| formula | symmetry | case | experiment | method | remark | result |
|---|---|---|---|---|---|---|
| La4BiSb | I4mm | (100) surface, 4.7 Å film | - | PBE | - | density of states within about 0.2 eV of the Fermi energy 2.043 states/eV per atom |
| LiSn | P2/m | - | - | PBE | - | density of states within about 0.2 eV of the Fermi energy 0.288 states/eV per atom |
| rutile WO2 | P42/mnm | (100) surface, 12.5 Å film | - | PBEsol | - | density of states within about 0.2 eV of the Fermi energy 0.286 states/eV per atom |
| PdAl | - | slab cut parallel to the (110) plane, about 9 Å thick, with calcium in place of the outermost aluminum | - | PBEsol | - | density of states within about 0.2 eV of the Fermi energy 0.449 states/eV per atom |
| monoclinic PtNiAl2 | P21, no. 4 | - | - | r2SCAN | doubtful | density of states within about 0.2 eV of the Fermi energy 0.205 states/eV per atom |
| rhombohedral CuAl3 | R-3m, no. 166 | - | - | LDA | - | density of states within about 0.2 eV of the Fermi energy 0.358 states/eV per atom |
| half-Heusler NiMnSb | - | - | ordered moment 3.85 μB (for Mn, XMCD sum rules) | r2SCAN | - | density of states within about 0.2 eV of the Fermi energy 0.256 states/eV per atom; mean Fermi velocity ⟨v_F⟩ 8.244 10⁵ m/s; spin polarisation of the electronic states near the Fermi level 67.34 %; largest atomic spin magnetic moment 3.888 μ_B |
| monoclinic CSi4 | C2/m, no. 12 | (010) face, 3.5-Å-thick slab | - | r2SCAN | - | density of states within about 0.2 eV of the Fermi energy 0.194 states/eV per atom |
| Li2Ga | - | slab cut parallel to the (010) plane, about 9 Å thick, with palladium in place of the outermost lithium | - | PBEsol | - | density of states within about 0.2 eV of the Fermi energy 0.488 states/eV per atom |
| tetragonal FeCu3 | P4/mmm, no. 123 | (110) face, 5.4-Å-thick slab | - | PBE | - | density of states within about 0.2 eV of the Fermi energy 0.763 states/eV per atom; spin polarisation of the electronic states near the Fermi level -53.00 %; largest atomic spin magnetic moment 2.924 μ_B |
| fcc zirconium | - | (111) face, 12.9-Å-thick slab | - | PBE | - | density of states within about 0.2 eV of the Fermi energy 1.494 states/eV per atom |
| Ti2Pd3 | Cmcm | (001) surface, 9.3 Å film | - | r2SCAN | - | density of states within about 0.2 eV of the Fermi energy 0.857 states/eV per atom |
| L12 Fe3Pt | Pm-3m | (111) surface, 6.4 Å film | - | revPBE | - | density of states within about 0.2 eV of the Fermi energy 1.219 states/eV per atom; spin polarisation of the electronic states near the Fermi level -73.66 %; largest atomic spin magnetic moment 2.941 μ_B |
| Ta3Ga2 | - | slab cut parallel to the (100) plane, about 10 Å thick, with cadmium in place of the outermost gallium | - | PBE | - | density of states within about 0.2 eV of the Fermi energy 0.785 states/eV per atom |
| monoclinic NiAl5 | C2/m, no. 12 | - | - | LDA | - | density of states within about 0.2 eV of the Fermi energy 0.362 states/eV per atom |
| TiSi2-type titanium digermanide | - | (100) face, 5.0-Å-thick slab | - | LDA | - | density of states within about 0.2 eV of the Fermi energy 0.727 states/eV per atom |
| MoSi2-type Ti2Zn | - | (110) face, 4.3-Å-thick slab | - | RPBE | - | density of states within about 0.2 eV of the Fermi energy 1.881 states/eV per atom |
| rhombohedral AlCu | R-3m, no. 166 | (11-20) face, 6.9-Å-thick slab | - | PBEsol | - | density of states within about 0.2 eV of the Fermi energy 0.376 states/eV per atom |
| TaNbW2O8 | Cmm2 | (010) surface, 7.0 Å film | - | PBE | - | density of states within about 0.2 eV of the Fermi energy 0.488 states/eV per atom |
| cobalt disilicide (CoSi2) | - | slab cut parallel to the (110) plane, about 9 Å thick, with titanium in place of the outermost silicon | - | PBE | - | density of states within about 0.2 eV of the Fermi energy 0.639 states/eV per atom; largest atomic spin magnetic moment 0.002 μ_B |
| monoclinic Sc2Nb2AuAg | Cm, no. 8 | (010) face, 4.5-Å-thick slab | - | r2SCAN | - | density of states within about 0.2 eV of the Fermi energy 0.739 states/eV per atom |
| B1 indium(III) nitride | - | (001) face, 11.6-Å-thick slab | - | PW91 | doubtful | density of states within about 0.2 eV of the Fermi energy 0.122 states/eV per atom |
| L11 PtCu | - | (11-20) face, 5.5-Å-thick slab | - | LDA | doubtful | density of states within about 0.2 eV of the Fermi energy 0.718 states/eV per atom |
| Ti3CN2 | P-3m1 | - | - | vdW-DF-cx | - | density of states within about 0.2 eV of the Fermi energy 0.388 states/eV per atom |
| trigonal Au2Ag | P-3m1, no. 164 | (0001) face, 14.1-Å-thick slab | - | PBEsol | - | density of states within about 0.2 eV of the Fermi energy 0.278 states/eV per atom |
| CoFe | - | slab cut parallel to the (010) plane, film thickness ~12 Å, {110}-oriented with respect to the parent cubic axes, Mn in place of the outermost Fe | - | PBE | - | density of states within about 0.2 eV of the Fermi energy 0.930 states/eV per atom; spin polarisation of the electronic states near the Fermi level -41.79 %; largest atomic spin magnetic moment 3.175 μ_B |
| orthorhombic FeCoNi | Imm2, no. 44 | (100) face, 6.0-Å-thick slab | - | LDA | doubtful | density of states within about 0.2 eV of the Fermi energy 1.173 states/eV per atom; spin polarisation of the electronic states near the Fermi level -59.45 % |
| TaW | - | slab cut parallel to the (100) plane, about 8 Å thick, with titanium in place of the outermost tantalum | - | r2SCAN | - | density of states within about 0.2 eV of the Fermi energy 1.090 states/eV per atom |
| WMo | - | slab cut parallel to the (100) plane, about 8 Å thick, with rhenium in place of the outermost molybdenum | - | PBEsol | doubtful | density of states within about 0.2 eV of the Fermi energy 1.137 states/eV per atom |
| tetragonal MoGeSi | I4mm, no. 107 | (100) face, 8.1-Å-thick slab | - | PBEsol | - | density of states within about 0.2 eV of the Fermi energy 0.638 states/eV per atom |
| tetragonal YMnAs2 | P4/nmm, no. 129 | (100) face, 7.7-Å-thick slab | - | PBEsol | - | density of states within about 0.2 eV of the Fermi energy 0.624 states/eV per atom; spin polarisation of the electronic states near the Fermi level -3.27 %; largest atomic spin magnetic moment 2.689 μ_B |
| orthorhombic ScVGe2Si2 | Amm2, no. 38 | - | - | PBEsol | - | density of states within about 0.2 eV of the Fermi energy 0.326 states/eV per atom |